First-principles data

hybrid DFT (HSE06) run on Ba2 O6 Ti1 Zr1 [P4/mmm], +1.2% uniaxial strain along [110] finished: calculated band-gap energy = 3.14 eV [experiment: unstrained Ba2 O6 Ti1 Zr1 (alloy, Pm-3m): band gap = 3.3 eV (diffuse reflectance)]
DFT-PBE run on zirconium monosilicide [Cmmm] finished: density of states within about 0.2 eV of the Fermi energy = 0.474 states/eV per atom, average Fermi velocity = 4.308 10⁵ m/s
HSEsol run on Cu3PSe4 [Pmn21], +1% biaxial strain in the (100) plane finished: calculated minimum vertical band gap = 1.031 eV [experiment: unstrained Cu3PSe4 (Pmn21): band gap = 1.35 eV (optical band gap)]
DFT-PBE run on Au3 Rb1 Se2 [P-3m1], -0.75% uniaxial strain along [0001] finished: average lateral strain = 0.234 %
MACE-MPA-0 (machine-learned potential) run on Hg1 Mg1 O3 Zn1 [P3m1] finished: atomic volume = 14.1 A^3/atom
DFT-PBEsol run on As1 Ga1 In1 P1 [P3m1] finished: unit-cell edge length a = 4.056 Å, unit-cell parameter c = 6.743 Å, ρ = 5.020 g/cm^3, ⟨dNN⟩ = 2.472 Å, minimum first-shell distance around As = 2.450 Å, maximum distance from As to its first-shell neighbors = 2.563 Å
DFT (LDA) run on Au1 Bi1 H4 [Cmmm], at 1 GPa finished: density of states within about 0.2 eV of the Fermi energy = 0.243 states/eV per atom
DFT-PBEsol run on Ge1 Sb2 Se4 [R-3m], +0.75% biaxial strain in the (0001) plane finished: unit-cell edge length a = 3.885 Å, unit-cell parameter c = 37.76 Å, ρ = 6.381 g/cm^3, ⟨dNN⟩ = 2.756 Å, minimum first-shell distance around Sb = 2.804 Å, maximum distance from Sb to its first-shell neighbors = 2.804 Å